Computed values

According to MACE-MPA-0 (machine-learned potential), orthorhombic GeGa2O4 (space group Ama2) has an atomic volume of 15 A^3/atom.
According to PBEsol, trigonal Al5InAs6 (space group P-31m) has an atomic volume of 19 A^3/atom.
According to r2SCAN, HfZrO4 (space group P2/c) has an atomic volume of 14 A^3/atom.
According to WC, tetragonal Nb3WMo4 (space group P4/mmm) has an atomic volume of 16 A^3/atom.
According to optB86b-vdW, tetragonal TiPS (space group P4/nmm) has an atomic volume of 15 A^3/atom.
At the HSE06 level, monoclinic ordered V5In0.5Ga0.5 (space group C2/m) shows an atomic volume of 14 A^3/atom.
At the r2SCAN+SOC level, orthorhombic AlInAsBi (space group Pmm2) shows an atomic volume of 30 A^3/atom.
According to r2SCAN+D3(BJ), trigonal HfSn2S4Se2 (space group P-3m1) has an atomic volume of 24 A^3/atom.
According to r2SCAN+rVV10, trigonal NbTi4Mo (space group P3m1) has an atomic volume of 17 A^3/atom.
At the r2SCAN level, TiTa2Mo3 (space group Cmm2) shows an atomic volume of 17 A^3/atom.
At the MS0 level, GaAl2P3 (space group P3m1) (at 2 GPa) shows an atomic volume of 20 A^3/atom.
At the PET-OMat-S+D3(BJ) (machine-learned potential) level, ZrSe2 (space group R-3m) (+0.75% biaxial strain in the (0001) plane) shows an atomic volume of 25 A^3/atom.
At the r2SCAN+SOC level, Ga3AlP3As (space group Amm2) shows an atomic volume of 21 A^3/atom.
At the MS-PBEl level, LaRu2SiAs (space group I4mm) (at 6 GPa) shows an atomic volume of 17 A^3/atom.
According to PBE0, M-type yttrium orthotantalate (uniaxial strain ∥ [100]: +1%) has an atomic volume of 12 A^3/atom. Experiment gives unstrained YTaO4 (P2/c) a volume of 12.21 Å³/atom (diffraction).
At the HISS level, tetragonal LuAg2In (space group I4/mmm) shows an atomic volume of 20 A^3/atom.
At the PBEsol level, monoclinic Sr5ZnO6 (space group C2/m) shows an atomic volume of 16 A^3/atom.
According to LDA, trigonal Sc2CF2 (space group P-3m1) has an atomic volume of 12 A^3/atom.
According to PET-OMat-S (machine-learned potential), orthorhombic CaLa2AgAl3Ge2 (space group Amm2) has an atomic volume of 23 A^3/atom.
At the r2SCAN level, tetragonal GaAl2BN4 (space group I-4) (under 6 GPa) shows an atomic volume of 9 A^3/atom.
According to LDA, cubic W2ZnO4 (space group Fd-3m) ((111)-plane biaxial strain: -2.25%) has an atomic volume of 11 A^3/atom.
At the HSE06 level, tetragonal InAl2P2As (space group I-4m2) ((110)-plane biaxial strain: -1.5%) shows an atomic volume of 23 A^3/atom.
At the r2SCAN level, rhombohedral CdZn2In2O6 (space group R3m) (under 2.5 GPa) shows an atomic volume of 13 A^3/atom.
According to r2SCAN, orthorhombic Ba2Cd3AgGe4 (space group C222) has an atomic volume of 25 A^3/atom.